HSEsol gives a (010)-oriented gamma-CsPbI3 surface [Pnma] (t_film = 4.9 Å) a calculated energy gap of 3.8 eV.

PW91 gives LaCuOS [P-6m2] a calculated energy gap of 0.2 eV. In experiments on LaCuOS (1111), the band gap is 3.1 eV (p-type).

PBE0 gives InGaPSb [Pmc21] a calculated energy gap of 1.5 eV.

rSCAN predicts that a sheet of PbI2 [Cmce] (4 layers) has a calculated energy gap of 2.6 eV. Measurements on PbI2 (R-3m) find a band gap of 2.98 eV (film, 1 layer, scanning tunnelling spectroscopy).

HSE06@PBE gives the (100) surface of HfO2 [P42/nmc] (3.6 Å film) a calculated energy gap of 5.7 eV. Measurements on bulk HfO2 (phase not stated) find a band gap of 5.8 eV (approximate value).

HSE06@PBE gives Mg2PCl [P-6m2] a calculated energy gap of 2.0 eV.

HSE06 predicts that spinel CdAl2S4 [Fd-3m] has a calculated energy gap of 3.5 eV. In the lab, CdAl2S4 (tetragonal, I-4) shows a band gap of 4.2 eV (approximate).

r²SCAN predicts that Pb2SnSeTe2 [Cm] has a calculated energy gap of 0.6 eV.

r²SCAN+rVV10 predicts that a (111)-oriented L12 AgPt3 surface (t_film = 4.5 Å) has a calculated energy gap of 0.0 eV.

PBE+D3(BJ) predicts that a 2D form of BiSbI6 [P312] (1 ML) has a calculated energy gap of 2.3 eV.

GGA-PBEsol predicts that a (100)-oriented ordered HgS0.8Se0.2 surface [I-4m2] (t_film = 8.4 Å) has a calculated energy gap of 0.6 eV.

r²SCAN gives a (010)-oriented FeB-type ZrSi surface (t_film = 5.7 Å) a calculated energy gap of 0.0 eV. Measurements on bulk ZrSi (B27, Pnma) find a band gap of 0 eV (metallic, no gap).

PBE+D3(BJ) gives a 2D form of MoSSe [P-3m1] (1 ML) a calculated energy gap of 1.7 eV. Experiment gives MoSSe (P3m1) an optical gap of 1.78 eV (film, 1 layer, 0 K, photoluminescence of the neutral exciton).

HSEsol gives a (110)-oriented chalcopyrite CuInSe2 surface (t_film = 8.2 Å) a calculated energy gap of 1.5 eV. Experimentally, bulk CuInSe2 (chalcopyrite, I-42d) has a band gap of 1.04 eV (300 K).

PW91 predicts that CoSnO3 [R32] has a calculated energy gap of 0.0 eV.

r²SCAN0 gives Na2LiRh3O6 [C2/m] a calculated energy gap of 4.4 eV.